First-principles data

DFT (r2SCAN) gives an O atom (bonded to 1 In, 1 Ga and 1 Zn; to 1 In, 1 Ga and 2 Zn without the defect; 1.90 Å from the defect) at an O vacancy (charge +2; the missing O was bonded to 1 In, 2 Ga and 1 Zn; nearest metals In at 2.4 Å, Ga at 2.5 Å, Zn at 2.5 Å, Ga at 2.7 Å and Ga at 3.3 Å) in InGaZnO4 (amorphous, low density, 5.53 g/cm³) (remark: such values missed their lab check; a learned potential made the glass) a C_Q(¹⁷O) of 4.62 MHz and a quadrupolar asymmetry of 0.67. r2SCAN on HSE06 geometries predicts that C on O's site next to Mg on Si's site in α-quartz SiO2 (P3221) (charge 0, spin 1, about C1 symmetry, nucleus: Si with 4 O at 1.59 to 1.69 Å, 2.75 Å from the atom with the most spin) (remark: the ground state is unsure) has a site spin magnetisation (Voronoi-cell integration) of 0.019 electrons. rev-vdW-DF2 predicts that the reaction CH2CCHCH* → CHCHCCH* + H* on Ru(10-15) (remark: not checked against measurements) has a reaction energy E_rxn, non-interacting separate adsorbates of -0.29 eV. hybrid DFT (HSE06) predicts that a titanium–vacancy defect pair (Ti_Zr–V_Zr) in m-zirconia (in its lowest form at each charge) (remark: not checked against measurements) has a ΔE_f (q = -4, E_F = E_VBM) at a hydrostatic volume change ΔV/V_0 = -1.5% of 126 meV, a ΔE_f (q = -4, E_F = E_VBM) at a hydrostatic volume change ΔV/V_0 = +1.5% of -90 meV, a strain-induced shift in formation energy under -2% in-plane biaxial strain on (001), q = -4, E_F = E_VBM of 456 meV, a strain-induced shift in formation energy under +2% in-plane biaxial strain on (001), q = -4, E_F = E_VBM of -400 meV, a ΔE_f (q = -4, E_F = E_VBM) at -1% strain under uniaxial stress along [100] of 177 meV and a ΔE_f (q = -4, E_F = E_VBM) at +1% strain under uniaxial stress along [100] of -181 meV. r2SCAN with spin–orbit coupling + Boltzmann transport with a constant mean free path gives hexagonal Zr6CuBi2 (P-62m) (r2SCAN structure) (remark: not checked against measurements) a relative resistivity change in a transverse magnetic field (orbital effect, averaged over three axes, B times mean free path of 100 T nm) of 0.88 %, a relative resistivity change in a transverse magnetic field (orbital effect, averaged over three axes, B times mean free path of 1000 T nm) of 30 %, a longitudinal orbital magnetoresistance Δρ/ρ at Bℓ = 100 T nm, averaged over three axes of 0.42 % and a longitudinal orbital magnetoresistance Δρ/ρ at Bℓ = 1000 T nm, averaged over three axes of 15 %. r2SCAN+rVV10 gives a C atom (bonded to 3 H and C; C-C 1.51 Å) of intact adsorbed acetone on adsorbate-free Mo (110) facet (coverage 0.89 per nm²) a shortest C–H bond length of 1.09 Å, a length of the longest carbon–hydrogen bond of 1.10 Å and a height h above the top non-H atom of the adsorbate-free slab of 3.2 Å. B3LYP-D4/C-PCM predicts that the second intermediate in the aqueous cleavage of the Si-N bond of Si(OSiH3)2(NH2)-NHSiH3 (a cluster model of silicon oxynitride) by OH⁻ (3 further explicit waters, etchant at 1 mol/L, associative path; at this point: adduct) has a r(Si–N_leaving) of 2.129 Å. harmonic transition-state theory on RPBE//rev-vdW-DF2 gives the elementary step SiFCH3* → CH3* + SiF* on Ni-terminated δ-phase Ni2Si(100) (b < a < c setting) a log10(k_f/s⁻¹) at 200 °C of 7.1, a log10(k_f/s⁻¹) at 300 °C of 8.2, a log10(k_f/s⁻¹) at 400 °C of 8.9 and a log₁₀(k_−1/s⁻¹), reverse step, per site with θ = 1 for each reacting adsorbate, T = 300 °C of 8.7. r2SCAN+rVV10//rev-vdW-DF2 predicts that Br loss from adsorbed MoBr2 to give MoBr* and Br* on β-Mo2N(001) with Mo/N termination (remark: this method puts whole depositions too far uphill) has a reaction energy E_rxn, non-interacting separate adsorbates of 0.17 eV. RPA+rSE@PBEsol//r2SCAN+rVV10 predicts that NH3 adsorption on chlorinated monoclinic HfO2(-111) bearing 2.3 μ1-Cl and 6.9 μ2-Cl per nm² (coverage 0.76 per nm², intact) (remark: not checked against measurements) has an E_slab+ads − E_slab − E_ads,free of -0.73 eV. PBEsol molecular dynamics gives one impact of a neutral 15 eV Ar atom on rearranged form of amorphous Si3N4 with NH2 and NH (incident along the normal, aimed at a point 0.1 Å from the middle of the widest gap between the top atoms, on a line that passes 1.87 Å from H 2.1 Å below the top and 0.54 Å from N 3.1 Å below the top, slab at 0 K) (remark: not checked against measurements; one trajectory, not a mean; a learned potential made the glass) an outgoing kinetic energy of the scattered argon projectile of 2.21 eV and a kinetic energy of reflected argon normalised to its impact energy (E/E_0) of 14.7 %. ωB97X-D3(BJ) gives gaseous Fe(CO) (name: carbonyliron) (remark: a ground state's spin is unsure; the neutral has a lower form) a distance between the iron and carbon atoms of 1.887 Å. PBE0-D3(BJ) predicts that the gas-phase reaction Y(EtCp)3 + NH3 → Y(EtCp)2(NH2) + EtCpH (remark: not checked against measurements; the saddle lies below the separated products; the barrier from the reactants' complex may be much higher) has a ΔH‡ (298 K), one step, relative to separated reactants of 47.5 kJ/mol and a ΔS_act at 298 K, 1 bar (one step, reactants at infinite separation) of -158 J/(mol K). r2SCAN + T-matrix and Boltzmann transport gives Co on Al's site in alpha-Al2O3 (R-3c) (neutral, 1e20 defects/cm³) (remark: this method missed its lab check) an average phonon-defect scattering rate at 2 THz due to force-constant changes only of 0.051 ns⁻¹, an average phonon-defect scattering rate at 3 THz due to force-constant changes only of 0.28 ns⁻¹, an average phonon-defect scattering rate at 4 THz due to force-constant changes only of 0.89 ns⁻¹, an average phonon-defect scattering rate at 6 THz due to force-constant changes only of 4.8 ns⁻¹, an average phonon-defect scattering rate at 8 THz due to force-constant changes only of 15 ns⁻¹ and an average phonon-defect scattering rate at 12 THz due to force-constant changes only of 34 ns⁻¹. ωB97X-D3(BJ) gives the post-reaction complex of the gas-phase protolysis NbF5 + HCl → NbClF4 + HF (singlet) a molar entropy at 298 K and 1 bar referenced to the isolated reactants of -119.5 J/(mol K) and a Hirshfeld partial charge summed over the first reactant's atoms of -0.01 e. ωB97X-D3(BJ) gives gaseous Si(OMe)3(OAc) (name: (acetato)trimethoxysilane) a shortest centre–ligand Si–O bond distance of 1.622 Å, a longest Si–O distance from the central atom to a ligand of 2.897 Å, a minimum bond angle θ(O–Si–O) of 51 ° and a maximum O-Si-O angle of 151 °. r2SCAN+rVV10 predicts that the etch step (*Si)2(*SiF)Si• + FNO(g) → (*Si)2(*SiF)SiF + NO(g) (the dangling bond taking F from FNO) on Si(100)-(2×1):F with one F per dimer atom (1.18 nm² cell) (remark: its k-points omit Γ, so the gap may be too wide) has a vacuum-referenced highest occupied eigenvalue of the slab prior to the step of -6.46 eV and a slab conduction band minimum (CBM) including surface states, relative to vacuum, before reaction of -5.38 eV. ωB97M-V//ωB97X-D3(BJ) predicts that gaseous AlCl3(PMe3) (name: trichloro(trimethylphosphine)aluminium) (remark: not checked against measurements) has a first vertical ionization energy of 10.04 eV and an IP_ad of 9.11 eV. harmonic transition-state theory on RPBE//rev-vdW-DF2 predicts that cyclo[C(CCH3)CHCHCHCH]* → cyclo[C(CCH3)CCHCHCH]* + H* on the Si-terminated (111) surface of CoSi2 has a log10(k_f/s⁻¹) at 200 °C of 10.7, a log10(k_f/s⁻¹) at 300 °C of 11.2, a log10(k_f/s⁻¹) at 400 °C of 11.6 and a log₁₀(k_−1/s⁻¹), reverse step, per site with θ = 1 for each reacting adsorbate, T = 300 °C of 10.0. r2SCAN+rVV10 on rescaled PBEsol geometries gives a (112)-oriented surface of cubic copper (Fm-3m) (unreconstructed, vicinal to (111)) (remark: not checked against measurements) a work function φ of 4.62 eV. When the (112) surface of Cu (Fm-3m) is measured, the work function is 4.53 eV (single crystal, (112) face, photoelectric yield). ωB97M-V/SMD//B3LYP-D4 gives the intermediate in the aqueous cleavage of the Si-O bond of Si(OH)3-OSiH3 (a cluster model of SiO2) by acid hydrolysis with H3O⁺ (2 further explicit waters, etchant at 1 mol/L, associative path; at this point: adduct) a WBI of the Si–O bond to the leaving group of 0.41, an IAO charge on the central Si atom of 1.90 e and a net atomic charge of the leaving O from IAO population analysis of -0.84 e. r2SCAN+rVV10 gives the reaction Ru(dmbd)(CO)3 → C9H9O3Ru* + H* (by C-H scission; Ru(dmbd)(CO)3 = tricarbonyl(2,3-dimethylbutadiene)ruthenium) on bare (110) face of tungsten (1.13 nm² cell) (remark: this method missed its lab check on barriers) an activation barrier from the adsorbed state of 0.91 eV and an E_TS relative to the separated reactants of -4.83 eV. DFT (r2SCAN) gives an O vacancy (charge +1; the missing O was bonded to 2 In and 2 Zn; nearest metals In at 1.7 Å, In at 2.1 Å, Zn at 2.4 Å, Zn at 2.7 Å and Zn at 2.9 Å) in In-Ga-Zn oxide (amorphous, 5:1:6 metal atomic ratio) (remark: not checked against measurements; a learned potential made the glass; it may ionize in a larger cell; this form is never the stable one in HSE06) a standard deviation σ of the entire In, Ga and H hyperfine pattern in ESR of 330.0 mT, a square root of the second central moment of the full EPR spectrum due to In, Ga and H hyperfine interactions without the nucleus contributing most of 76.4 mT and a PR_spin (fraction of cell, ≈160 atoms) of 0.060. DFT (r2SCAN) predicts that chromium substituting for aluminum in wurtzite aluminum nitride (P6_3mc) (in its lowest form at each charge) (remark: not checked against measurements) has a relaxation volume for q = +1, E_F at the VBM of 0.9 Å³, a ΔV_rel (q = +1, E_F = E_C) of 7.7 Å³, a change in formation energy per unit tensile biaxial strain in the (001) plane for charge state +1 with the Fermi level at the valence band maximum of 67 meV/% and a slope of defect formation energy vs. tensile strain, uniaxial stress along [100], charge +1, Fermi level at the valence band edge of 24 meV/%.